DFT results

When Si (cubic, Fd-3m) is measured, the Debye temperature is 645 K (single crystal). When open-framework Si (Si24) [Cmcm] is calculated with DFT-PBEsol (remark: doubtful), the Debye temperature (elastic) is 550.7 K.
We ran DFT-r2SCAN on orthorhombic MnFe3Co2Ni2 [Fmmm, #69] (+2% (001) biaxial strain) and found that its average DOS within approximately ±0.2 eV of the Fermi level is 0.619 states/eV per atom, its spin polarization near the Fermi level is -56.91 % and its largest on-site spin moment is 3.652 Bohr magnetons.
When tetragonal SnZnO2 [P4mm, #99] is calculated with DFT (LDA), the average electron effective mass is 0.49 m_e.
We ran optB88-vdW on a 2D form of Mn2SeTe (remark: not the ground state) and found that its average DOS within approximately ±0.2 eV of the Fermi level is 0.957 states/eV per atom, its spin polarization near the Fermi level is -15.51 % and its largest on-site spin moment is 3.374 Bohr magnetons.
When orthorhombic Mg2Cd2Se3Te [Pmm2, #25] is calculated with DFT-PBEsol, the average electron effective mass is 0.11 m_e.
When cubic Ba3PbS4 [Pm-3m, #221] is calculated with MACE-MPA-0 (machine-learned potential), the Hill shear modulus is 24.96 GPa, the Hill Young's modulus EH is 62.76 GPa, the C11 is 91.96 GPa, the C12 is 18.69 GPa, the C44 is 19.22 GPa and the Poisson's ratio (Voigt–Reuss–Hill average) is 0.257.
When a 2D form of SnSe2 (in-plane strain: +1.2%, biaxial) is calculated with SevenNet-0+D3(BJ) (machine-learned potential), the lowest zone-center optical phonon frequency (negative if imaginary) is 109.0 cm^-1.
We ran TPSS on monoclinic ScTaO4 [Pc, #7] (under an applied pressure of 12 GPa) and found that its calculated direct gap Eg,dir is 3.709 eV.
When tetragonal CuTaCo2 [P4/mmm, #123] is calculated with EAM (force field) (remark: doubtful: it relaxed to a cell whose proportions differ from the given one's by over 8%), the V/N is 12.8 A^3/atom.
When CuZn2GaS4 [I-42m] (+1.5% uniaxial strain along [001]) is calculated with DFT-PBEsol (remark: without LO-TO splitting), the highest optical phonon frequency at Γ is 350 cm^-1.
When InCuO2 (R-3m) at ambient pressure is measured, the volume is 13.60 Å³/atom (diffraction). We ran DFT-PBEsol on 2H-InCuO2 [P63/mmc, #194] (under an applied pressure of 3 GPa) and found that its V/N is 13.5 A^3/atom.
We ran rVV10 on AlB3N4 [Amm2] (at 2 GPa) and found that its average electron effective mass is 0.79 m_e.
We ran DFT (LDA) on hexagonal Co7Ge4 [P-6m2, #187] ((0001)-plane biaxial strain: +1.5%, cell clamped out of plane) (remark: doubtful) and found that its E_strained − E_unstrained is 8.521 meV atom⁻¹.
When In2GaAlSb4 [R3m] (-1.5% uniaxial strain along [11-20]) is calculated with DFT (LDA), the E_strained − E_unstrained is 1.509 meV atom⁻¹ and the uniaxial tensile stress (negative in compression) is -1.069 GPa.
We ran DFT (LDA) on In3Ga4As7 [R3m] and found that its calculated band-gap energy is 0.00 eV.
When rhombohedral Zr3Si3N8 [R3, #146] (-2.4% (0001) biaxial strain) is calculated with DFT-r2SCAN, the V/N is 11.4 A^3/atom.